Simulation summary

Compound; Symmetry; System; Theory; Remark; Result; lab value
C12Cl8AuN5O3; C2; -; HSE06+D3(BJ); -; calculated bandgap 2.28 eV; -
NbLiSe3; R-3; -; SCAN+rVV10; -; V/N 22.2 Å³ per atom; -
Sn3TiS6Se2; C2; biaxial ε_∥ = -1.6%, (100) plane; PBEsol; -; V/N 22.7 Å³ per atom; -
Sc2YLa3O9; P3m1; -; PBEsol; -; effective mass of electrons 1.46 m_0; -
Sc2GeTe; P3m1; ordered, space group P3m1, 25% unlike pairs; r²SCAN; -; V/N 23.8 Å³ per atom; -
LaCuO3; R-3c; -; r²SCAN; -; V/N 11.5 Å³ per atom; volume = 11.54 Å³/atom (diffraction)
AlGeSb; P-3m1; -; r²SCAN; -; V/N 27.8 Å³ per atom; -
HfNbCSn; P-3m1; -; SOGGA; -; E_f -0.73 eV/atom; -
CsRbO2; C2/c; -; r²SCAN; -; hole conductivity effective mass (directional harmonic mean) 4.262 m_0; -
BiSn2Ag6Au3; P3m1; -; SG4; -; density of electronic states g(E) within roughly 0.4 eV on either side of the Fermi level 0.312 states/eV per atom; -
MnSn2Te4; C2/m; ↑↑↓ spin order; SOGGA; -; total magnetic moment per atom 0.17 μB/atom; -
ScCo2O6; P-31m; lattice fixed to that of Co2BiO6; r²SCAN; -; "density of electronic states g(E) within roughly 0.2 eV on either side of the Fermi level 0.579 states/eV per atom; spin polarisation of the electronic states near the Fermi level -100 %; largest local spin magnetic moment μ_spin 0.780 Bohr magnetons"; -
Ca6SnSiO2; P4/mmm; -; PBEsol; -; K_0 63 GPa; -
Bi2La; Cmcm; -; SG4; -; calculated bandgap 0.00 eV; -
NbZrN; P4/nmm; -; r²SCAN; -; "stiffness matrix element C33 394.3 GPa; stiffness matrix element C44 103.5 GPa; Poisson's ratio (Voigt–Reuss–Hill average) 0.281; longitudinal acoustic velocity (polycrystalline average) 6.799 km s⁻¹; transverse wave speed c_T in a polycrystalline solid 3.753 km s⁻¹; θ_D from elastic constants 511.1 K"; -
Zn2Cd4S3Se3; C2/m; -; r²SCAN; -; average Cd-site bond length (6 nearest neighbors) 2.783 Å; -
AgCuAl2O4; P-6m2; -; PBEsol; -; "stiffness matrix element C33 535.3 GPa; stiffness matrix element C44 25.97 GPa; Poisson's ratio (Voigt–Reuss–Hill average) 0.323"; -
Cd2PbSeTe2; P3m1; -; r2SCAN+SOC; -; hole conductivity effective mass (directional harmonic mean) 0.281 m_0; -
RuLaC2; Cmcm; -; PBEsol; -; E_f -0.23 eV/atom; -
Pd6CuSb2; P-62m; -; PET-OMat-S (machine-learned potential); -; "Hill shear modulus 29.07 GPa; Hill Young's modulus E_H 81.18 GPa; stiffness matrix element C11 188.0 GPa; stiffness matrix element C12 116.5 GPa; stiffness matrix element C13 124.5 GPa; stiffness matrix element C33 123.5 GPa"; -
NiCoFe14; I4/mmm; biaxial ε_∥ = +2%, (001) plane; WC; -; total magnetic moment per atom 2.20 μB/atom; -
O; P42/mnm; 8 GPa; HSE06+D3; -; calculated bandgap 2.46 eV; -
NbMn2CaO6; P1; -; r²SCAN; -; total magnetic moment per atom 0.10 μB/atom; -
MoWCo3; Cc; -; HSE06; doubtful: it includes the strain energy of another functional's geometry; E_f 0.63 eV/atom; -